At the r²SCAN level, BaSr2Hf3O9 (barium strontium hafnium oxide) (space group #123) shows an orientationally averaged effective hole mass (harmonic average) of 1.312 mₑ. According to MACE-MPA-0 (machine-learned potential), NiBi2HfO6 (space group R3) has a stiffness matrix element C44 of 49.92 GPa, a ν (Hill average) of 0.305, a longitudinal acoustic velocity (polycrystalline average) of 4.368 km s⁻¹, a transverse elastic wave velocity in the polycrystal of 2.312 km s⁻¹ and a Debye temperature from elastic constants of 322.2 K. At the LAK level, rock-salt germanium carbide (space group #225) ((001) biaxial strain, ε_∥ = +3%, ε_⊥ = 0) shows a DOS near E_F (about ±0.2 eV) of 0.419 states/eV per atom, a mean carrier speed at the Fermi energy of 6.934 10⁵ m/s, a strain-induced change in total energy of 20.37 meV per atom and an average of the two in-plane principal stresses (tension taken as positive) of 9.919 GPa. At the GGA-PBE level, rock-salt indium(III) nitride shows a V/N of 13 Å³ per atom. In the lab, InN (P63mc) shows a volume of 15.39 Å³/atom (diffraction). At the PET-MAD-S 1.6 (machine-learned potential) level, ordered Sn2.5Ge0.5C2 (space group #44) shows a compression modulus of 108 GPa. At the HSEsol level, LaBiAl2O6 (space group P4/nbm) shows a calculated energy gap of 3.9 eV. According to MACE-MPA-0 (machine-learned potential), W3MoO12 (space group P4) (+0.75% biaxial strain in the (001) plane) has a wavenumber of the lowest-lying optical phonon at the Brillouin zone centre (negative if imaginary) of -128.3 cm⁻¹. At the rSCAN level, InGaS2 (space group Pmn21) (remark: doubtful: it includes the strain energy of another functional's geometry) shows a formation energy from the elements of -0.7 eV per atom. According to optB86b-vdW, the Rh-Co-Pt compound RhCo2Pt3 (space group #123) has a total magnetic moment per atom of 0.8 μB/atom. At the r²SCAN level, ordered Zr0.75Ti0.25O2 (space group #121) ((001) in-plane biaxial strain of +1.5%) shows a V/N of 11 Å³ per atom. According to PET-OMAD-S (machine-learned potential), ZrWO5 (zirconium tungsten oxide) (space group #38) (remark: without LO-TO splitting) has a highest-frequency Γ mode without LO–TO splitting of 902 cm⁻¹. At the GGA-PBEsol level, Zr4Hf3N7 (zirconium hafnium nitride) (space group #12) shows an average distance from the Hf site to its 6 nearest neighbors of 2.244 Å. At the r²SCAN level, CaCu5-type Co5La (remark: doubtful: it includes the strain energy of another functional's geometry) shows a formation energy from the elements of 0.0 eV per atom. At the PET-MAD-S 1.6 (machine-learned potential) level, the Al-Nb compound AlNb3 (space group #225) (remark: without LO-TO splitting) shows a highest-frequency Γ mode without LO–TO splitting of 298 cm⁻¹. According to LDA, PbGe3 (lead germanide) (space group #156) (remark: doubtful: differences from other cells or methods may come from unequal k-meshes, smearings or other settings) has a wavenumber of the lowest-lying optical phonon at the Brillouin zone centre (negative if imaginary) of 24.64 cm⁻¹. At the r²SCAN level, Sc2AlN3 (space group I4/mmm) shows a wavenumber of the lowest-lying optical phonon at the Brillouin zone centre (negative if imaginary) of 43.71 cm⁻¹. At the r²SCAN level, Zr5SnN6 (zirconium tin nitride) (space group #12) (using the Ti5SnN6 cell parameters) shows a DOS near E_F (about ±0.4 eV) of 0.242 states/eV per atom. According to GGA-PBE, the Nb-Ni-Al compound NbNiAl2 (space group #119) has an a-axis length of 3.804 Å, a c-axis length of 8.200 Å, a crystal density of 5.754 g/cm3, a mean distance to the closest neighbouring atom of 2.690 Å, a distance from nickel to the closest atom in its first coordination shell of 2.690 Å and a maximum distance from Ni to its first-shell neighbors of 2.796 Å. At the GGA-PBEsol level, CGeSn2 (space group #160) shows a V/N of 22 Å³ per atom. At the r²SCAN level, AgZnVF6 (space group P-31c) shows a total magnetic moment per atom of 0.2 μB/atom. According to GGA-PBE, Ba2ScVN4 (space group P4mm) (-1.2% biaxial strain in the (100) plane) has a c-axis length of 8.209 Å, a crystal density of 5.386 g/cm3, a mean distance to the closest neighbouring atom of 2.161 Å, a distance from barium to the closest atom in its first coordination shell of 2.834 Å, a maximum distance from Ba to its first-shell neighbors of 3.413 Å and an out-of-plane strain ε_⊥ for the (100) orientation of 1.293 %. At the TASK level, cubic SrTiO3 (space group Pm-3m) (+2.4% biaxial strain in the (001) plane, other dimensions held) shows a calculated direct band gap of 2.858 eV. As measured, unstrained SrTiO3 (cubic perovskite, Pm-3m) has a smallest direct gap of 3.75 eV (Γ-Γ). According to HSE06@PBE, ordered In0.5Ga1.5O3 (space group #8) ((010) in-plane biaxial strain of +4.5%) has a calculated direct band gap of 2.746 eV. Measurements on In0.5Ga1.5O3 (alloy, monoclinic beta-Ga2O3 type (dominant), C2/m) find a band gap of 4.55 eV (film). According to LAK, Ca2AuGe (calcium gold germanide) (space group #38) has a DOS near E_F (about ±0.2 eV) of 0.503 states/eV per atom and a mean carrier speed at the Fermi energy of 4.161 10⁵ m/s. At the GW (G₀W₀@PBE) level, layered lithium niobite ((11-20) in-plane biaxial strain of -0.5%) shows a calculated direct band gap of 2.395 eV. According to r²SCAN, a freestanding sheet of NbMoTe4 (niobium molybdenum telluride) (in-plane strain: -0.5%, biaxial) has a vacuum work function of 5.0 eV. At the PBE+D3(BJ) level, InS3Se3Y3 (space group #160) shows a calculated energy gap of 1.4 eV. According to r2SCAN+SOC, zinc-blende mercuric selenide ((001) biaxial strain, ε_∥ = +1.5%, ε_⊥ = 0) has a strain-induced change in total energy of 4.240 meV per atom and an average of the two in-plane principal stresses (tension taken as positive) of 1.502 GPa. At the MACE-MPA-0 (machine-learned potential) level, HfZrWN3 (hafnium zirconium tungsten nitride) (space group #156) shows a wavenumber of the lowest-lying optical phonon at the Brillouin zone centre (negative if imaginary) of 57.42 cm⁻¹. According to PET-MAD-S 1.6 (machine-learned potential), ordered Cd0.8Hg0.2Te (space group #160) has a formation energy from the elements of -0.5 eV per atom. At the GGA-PBEsol level, the Ti-W compound TiW (space group #65) shows a V/N of 16 Å³ per atom. At the GGA-PBEsol level, a freestanding sheet of MoS5SeW2 (-0.5% uniaxial strain along the shortest lattice vector) shows a calculated energy gap of 1.8 eV.